LAK run on EuTiO3 in Pm-3m finished: formation energy per atom = -3.42 eV/atom
PBE+D3 run on WOCl₄ (tungsten tetrachloride oxide) in I4, tetragonal (remark: D3 may have made this false) finished: formation energy per atom = -1.31 eV/atom; vs expt.: formation enthalpy -1.159 eV/atom (298.15 K)
revPBE+D3 run on zircon dysprosium orthovanadate finished: formation energy per atom = -2.94 eV/atom
revPBE+D3 run on KIn(TeO₃)₂ in Pnma, orthorhombic finished: formation energy per atom = -1.32 eV/atom
LAK run on rock-salt lithium bromide in Fm3̄m, cubic finished: formation energy per atom = -1.72 eV/atom; vs expt.: formation enthalpy -83.7 kcal/mol (single crystal, 298 K)
PBE+U run on lawrencite (FeCl2) in R-3m finished: formation energy per atom = -1.26 eV/atom; vs expt.: formation enthalpy -342.67 kJ/mol (298 K)
LAK run on vysotskite (palladium monosulfide) in P4₂/m, tetragonal finished: formation energy per atom = -0.47 eV/atom; vs expt.: formation enthalpy -75 kJ/mol, or -0.39 eV/atom (298 K, thermochemical tables)
BEEF-vdW run on RbCaF3 in Pm-3m finished: formation energy per atom = -3.63 eV/atom
rVV10 run on senarmontite (antimony sesquioxide) finished: formation energy per atom = -1.42 eV/atom; vs expt.: formation enthalpy -171 kcal/mol (A (low-temperature solid), 298 K)
r2SCAN run on α-As2Te3 in C2/m finished: formation energy per atom = 0.00 eV/atom; vs expt.: formation enthalpy -37.7 kJ/mol (monoclinic, 298.15 K)
vdW-DF3-opt2 run on CrF₃ (chromic fluoride) in R3̄c, rhombohedral finished: formation energy per atom = -2.76 eV/atom; vs expt.: formation enthalpy -1159 kJ/mol (hexagonal, 298 K)
vdW-DF3-opt2 run on CeMoO₄Cl in Pc, monoclinic finished: formation energy per atom = -2.65 eV/atom
PBE run on Cs₂HgSe₂ in Pbam, orthorhombic finished: formation energy per atom = -0.90 eV/atom
r2SCAN, corrected for spin-orbit coupling run on fct iron platinum finished: formation energy per atom = -0.33 eV/atom; vs expt.: formation enthalpy -45.9 kJ/mol, or -0.238 eV per atom (give or take 0.02)
optB86b-vdW run on Mg₁₀Si₃O₁₄(OH)₄ in Pnn2, orthorhombic finished: formation energy per atom = -2.64 eV/atom; vs expt.: Mg10Si3O14(OH)4 (superhydrous B, Pnnm): formation enthalpy -9328 kJ/mol (298 K, drop-solution calorimetry)
optB86b-vdW run on GdCd₄O(BO₃)₃ in Cm, monoclinic finished: formation energy per atom = -2.14 eV/atom
vdW-DF3-opt2 run on monoclinic potassium hexafluoroyttrate finished: formation energy per atom = -3.48 eV/atom
r2SCAN+rVV10, corrected for spin-orbit coupling run on K₆Yb₃P₅S₂₀ in C2/c, monoclinic finished: formation energy per atom = -1.16 eV/atom
rVV10 run on Ba₅In₄Te₄S₇ in Imm2, orthorhombic finished: formation energy per atom = -1.36 eV/atom
MACE-MPA-0 (a learned potential that was trained on PBE), at its own relaxed structure and not DFT's run on InBr3 in C2/m finished: formation energy per atom = -0.84 eV/atom; vs expt.: formation enthalpy -428.9 kJ/mol (298 K)
AM05 run on GdPdBi in F4̄3m, cubic finished: formation energy per atom = -0.94 eV/atom
PBEsol run on Dy₄GaSbS₉ in Aea2, orthorhombic finished: formation energy per atom = -1.61 eV/atom
r2SCAN run on alpha-bismuth orthotantalate finished: formation energy per atom = -2.43 eV/atom
r2SCAN+D4 run on D022 niobium trialuminide finished: formation energy per atom = -0.48 eV/atom